DFT results

Compound, Space group, Case, Method, Remark, Result, experiment
trigonal SrCaAg2Ga2, P-3m1, -, r2SCAN+SOC, -, enthalpy of formation -0.39 eV per atom, -
orthorhombic Cd3ZnTe4, Amm2, +3% uniaxial strain along [100], PBEsol, -, theoretical electronic band gap 0.62 eV, -
orthorhombic Ca5TeSe4, Immm, at 1.5 GPa, r²SCAN, -, softest optical mode frequency at q = 0 (negative if unstable) 70.06 1/cm; mean electronic dielectric constant ε∞ 5.338; long-wavelength index of refraction (isotropic average) 2.310, -
NaLuO2, P63/mmc, -, MACE-MPA-0 (machine-learned potential), -, enthalpy of formation -3.01 eV per atom, -
orthorhombic Mg5S3SeTe, Imm2, at 0.5 GPa, r²SCAN, without LO-TO splitting, highest-frequency Γ mode without LO–TO splitting 385 1/cm, -
Ba2Al, I4/mmm, -, vdW-DF2, -, enthalpy of formation -0.18 eV per atom, -
rhombohedral Au2SiSb, R3m, -, MACE-MPA-0 (machine-learned potential), -, softest optical mode frequency at q = 0 (negative if unstable) 38.78 1/cm, -
rhombohedral CsRbBr2, R-3m, at 3 GPa, r²SCAN, -, unit cell dimension a 4.729 Å; cell parameter along the c axis 23.91 Å; volumetric mass density 4.068 g/cm3; average nearest-neighbour interatomic distance 3.341 Å; ⟨d⟩ from the Rb site to its 6 NNs 3.301 Å, -
monoclinic TiNbCo10, C2/m, -, PBEsol, -, enthalpy of formation -0.12 eV per atom, -
orthorhombic Zn5S2Se2Te, Imm2, -, r²SCAN, doubtful, directionally averaged hole effective mass (harmonic mean) 0.352 m₀, -
Rh2In2Sn, P-3m1, -, r²SCAN, -, enthalpy of formation -0.48 eV per atom, -
tetragonal La2Pd2PBiO2, P4mm, at 5 GPa, HSE12s, -, theoretical electronic band gap 0.00 eV, -
triclinic AsCl2Br, P1, at 2 GPa, HSE06+D3, -, distance from As to its farthest first-shell neighbor 2.345 Å; volume change -22.40 %, -
orthorhombic BaCaGa4O8, Imm2, at 15 GPa, PBEsol, -, mean atomic volume 12.2 Å³/atom, "BaCaGa4O8 (Imm2) at ambient pressure: volume = 14.01 Å³/atom (293 K, diffraction)"
tetragonal BaNiGe, P4/nmm, -, r²SCAN, -, enthalpy of formation -0.50 eV per atom, -
Cs2RbRhCl6, Fm-3m, +1.5% shear strain between [110] and [001], r²SCAN, -, mean electronic dielectric constant ε∞ 2.916; long-wavelength index of refraction (isotropic average) 1.708, -
rhombohedral Sc2MgS4, R3m, -, LDA, -, enthalpy of formation -1.76 eV per atom, -
tetragonal Ru2Ga3, I4/mmm, -, r2SCAN-L, -, theoretical electronic band gap 0.00 eV, -
MgZn2In2Se6, P1, +2% biaxial strain in the (100) plane, r²SCAN, without LO-TO splitting, highest-frequency Γ mode without LO–TO splitting 306 1/cm, -
rhombohedral In2Al3As3P2, R3m, at 3 GPa, r²SCAN, -, mean atomic volume 23.1 Å³/atom, -
orthorhombic BaNiO2, Cmcm, +2.4% shear strain between [001] and [010], rigid-ion Morse (force field), doubtful: it relaxed to a cell whose proportions differ from the given one's by over 8%, softest optical mode frequency at q = 0 (negative if unstable) 52.66 1/cm, -
BaGa2H2, P-3m1, -, HSE06, -, enthalpy of formation -0.51 eV per atom, -
CoCuAl2, P4/mmm, on the lattice of TiCuAl2, WC, -, DOS near EF (about ±0.2 eV) 0.636 states/eV per atom; mean magnitude of the group velocity on the Fermi surface 4.445 10⁵ m/s; near-EF spin polarization -19.66 %; largest on-site spin moment 0.460 μB, -
orthorhombic Nb5Mn, Cmmm, -, r²SCAN, -, softest optical mode frequency at q = 0 (negative if unstable) 130.7 1/cm, -
zircon-type BiVO4, -, -, r²SCAN, -, theoretical electronic band gap 2.87 eV, -
BiGaO3, Pcca, -2.4% uniaxial strain along [001], PET-OMAD-S (machine-learned potential), -, mean atomic volume 13.7 Å³/atom, -
cubic MgLu3O, Pm-3m, -, PBEsol, -, mean atomic volume 20.1 Å³/atom, -
tetragonal TiRuRh2, P4/mmm, on the lattice of TiRuNi2, r²SCAN, -, (ρλ)_ab 5.375 10⁻¹⁶ Ω m²; product of resistivity and electron mean free path along the c direction 5.114 10⁻¹⁶ Ω m², -
tetragonal LaMn2GeSi, I4mm, -, PBEsol+U, -, DOS near EF (about ±0.2 eV) 0.634 states/eV per atom; near-EF spin polarization -10.50 %; largest on-site spin moment 1.895 μB, -
MgScNO, P4/mmm, at 7.5 GPa, PBEsol, -, softest optical mode frequency at q = 0 (negative if unstable) 259.2 1/cm; average κL at 300 K 35.91 W m-1 K-1; lattice thermal conductivity κ⊥ (normal to c) at 300 K 36.74 W m-1 K-1; lattice contribution to the c-axis thermal conductivity at 300 K 34.23 W m-1 K-1; mean κ_lat of the monoisotopic crystal at T = 300 K 37.51 W m-1 K-1, -
tetragonal Hg2ZnSe2Te, I-4m2, -, HSE06, -, enthalpy of formation -0.45 eV per atom, -
CuAu-type CuInS2, -, +3% biaxial strain in the (110) plane, HSE06, -, theoretical electronic band gap 1.09 eV, "unstrained CuInS2 (chalcopyrite, I-42d): band gap = 1.55 eV (direct)"